Calculated properties

When Au2Sn2Si3P6 (I-42m) is calculated with r²SCAN+rVV10, the density is 5.69 g/cm³, the cohesive energy is 4.02 eV/atom and the states at Fermi level is 0.039 per eV per atom.

We ran r2SCAN meta-GGA on cubic Laves phase HfCo2 and found that its energy of formation is -0.28 eV/atom. In experiments on it, the formation enthalpy is -118.2 kJ/mol (298 K, direct synthesis calorimetry).

We ran r2SCAN meta-GGA on ordered Hf0.25Zr0.5Ti0.25Pt (P1) and found that its energy of formation is -1.14 eV/atom.

We ran HSE06 hybrid DFT on CaTiVCo2Sb3 (P3m1) and found that its computed band gap is 0.45 eV.

When LiPd3H4 (Pbam) is calculated with r2SCAN meta-GGA, the net moment is 0.00 μB/atom.

We ran r²SCAN+U on UWO6 (P1) and found that its computed least direct gap is 1.98 eV.

When Ba3CeSe7 (Imm2) is calculated with r²SCAN+rVV10, the density is 5.39 g/cm³, the energy above competing phases is -2 meV/atom and the cohesive energy is 4.58 eV/atom.

When Li5Cu3Ti4O12 (C2/m) is calculated with r²SCAN+U, the net moment is 0.00 μB/atom.

We ran DFT (PBEsol) on Zr2Rh2GeTe (P-4m2) and found that its bulk modulus is 152 GPa.

When Ba2AuP (I41/amd) is calculated with derived from AMSET without the carriers' screening of phonons (r²SCAN's bands fitted to HSE06's, with spin-orbit coupling), and from the phonons' Boltzmann equation (r²SCAN+rVV10), the peak figure of merit with electrons at 600 K for the lattice scaled from 300 K is 0.7.

When Mg3VSe4 (Pm-3m) is calculated with HSE06 hybrid DFT, the computed least direct gap is 2.67 eV and the computed band gap with spin-orbit coupling is 2.54 eV.

We ran HSEsol on SnS (Pnma) and found that its volume is 23.7 Å³/atom. Experimentally, it has a volume of 24.31 Å³/atom (diffraction).

We ran r²SCAN+U on Ca2V2O7 (P-1) and found that its density is 3.01 g/cm³.

We ran HSE06+D3 on SmRhS3 (Pnma) (remark: 4f moments left out) and found that its net moment is 0.00 μB/atom.

We ran r²SCAN+rVV10 on Ba2CdAsP (Cmc21) and found that its bulk modulus is 42 GPa.

We ran r²SCAN, from the Fermi surface on La2Rh3Ga9 (Cmcm) and found that its mean plasma frequency is 2.93 eV.

When Zr2ZnIn3 (Cmmm) is calculated with r2SCAN meta-GGA, the density is 7.87 g/cm³, the energy above competing phases is 3 meV/atom, the cohesive energy is 3.74 eV/atom and the states at Fermi level is 0.41 per eV per atom.

We ran r2SCAN meta-GGA on Zr4P3Te (P-6m2) and found that its energy of formation is -1.45 eV/atom.

When Tl2LuSc5Te10 (C2/m) is calculated with Boltzmann equation in r²SCAN, the share of the lattice thermal conductivity that is tunnelling between modes at 300 K by the Boltzmann equation in r2SCAN is 36.84 %, the ratio of the best direction's lattice thermal conductivity to the worst's at 300 K by the Boltzmann equation in r2SCAN is 2.58, the lattice thermal conductivity in its worst direction at 300 K by the Boltzmann equation in r2SCAN is 0.25 W/(m K), the mean width of the phonons, as a share of their frequency, at 300 K by the Boltzmann equation in r2SCAN is 4.91 % and the mean lattice thermal conductivity in r2SCAN at 300 K is 0.41 W/(m K).

We ran HSE06 hybrid DFT on Na3CrF6 (Ia-3) (remark: the magnetic order is undecided) and found that its largest atomic moment is 2.45 μB, its magnetisation is 0.26 T and its lead of parallel spins over the best other order is 0.0 meV per magnetic atom.

When LiB3O5 (P21) is calculated with r2SCAN meta-GGA, the energy of formation is -2.43 eV/atom. Experiment gives Li2B6O10 (Pna21) a formation enthalpy of -1113.7 kcal/mol (polycrystal, 298 K, solution calorimetry).

We ran r2SCAN meta-GGA on the (01-12) face of NaTaO3 (R3c) (remark: may be polar) and found that its surface energy is 1.18 J/m2.

We ran r²SCAN+U on Cu3Mo2O9 (P-1) and found that its density is 4.66 g/cm³ and its energy above competing phases is 5 meV/atom.

We ran r2SCAN meta-GGA on the (11-23) face of TlBiTi2O6 (R3m) and found that its surface energy is 0.59 J/m2.

When Ag4Bi2O5 (Pnna) is calculated with HSE06 hybrid DFT, the computed band gap is 2.84 eV.

We ran a learned potential, at 300 K with vibrations, on a structure that the potential relaxed and DFT didn't on YBO3 (R-3c) and found that its volume at 300 K with vibrations by a learned potential is 11.82 Å³ per atom. As measured, YBO3 (Cmcm) has a volume of 10.89 Å³/atom (diffraction).

We ran r²SCAN+U on NiSiO3 (C2/c) and found that its bulk modulus is 125 GPa.

When KIn4(PF6)4Br (I4) is calculated with HSE06 hybrid DFT, the computed band gap is 4.98 eV.

When the (100) face of Zn2GaGeI3 (Pmm2) is calculated with r2SCAN meta-GGA, the surface energy is 0.28 J/m2.

When CaTiTaVCo2RuSb4 (R3m) is calculated with DFT (PBEsol), the density is 7.97 g/cm³ and the energy above competing phases is 42 meV/atom.

We ran r²SCAN+rVV10 on ordered Ga0.5Al0.5N (Pmn21) and found that its bulk modulus is 207 GPa.

We ran r²SCAN+U on CaCeCu2O4 (C2/m) and found that its shear modulus is 30 GPa and its Young's modulus is 81 GPa.